| crystal | space group | theory | cell volume per atom [Å³ per atom] | lab value |
|---|---|---|---|---|
| rhombohedral Ba6Ti3Te2O18 | R-3m, rhombohedral | r2SCAN meta-GGA | 14 | - |
| monoclinic intermetallic Cs2Na10Pt13Cu10 | C2/m, monoclinic | r2SCAN meta-GGA | 19 | - |
| Sr9Cu6Hf7O20S6 | P2/m | r²SCAN+U | 15 | - |
| NaBiS2 | C2/c | r²SCAN+rVV10 | 23 | - |
| monoclinic Nb2WRe5N12 (niobium tungsten rhenium nitride) | Cm, monoclinic | r2SCAN meta-GGA | 11 | - |
| hexagonal ScV2Te3 (scandium vanadium telluride) | P6322, hexagonal | r²SCAN+rVV10 | 24 | - |
| Tl2Sn2S5 | C2/c | r²SCAN+rVV10 | 26 | volume = 25.97 Å³/atom (diffraction) |
| rhombohedral ScSb3O6(PO4)2 | R-3m, rhombohedral | r²SCAN+rVV10 | 13 | - |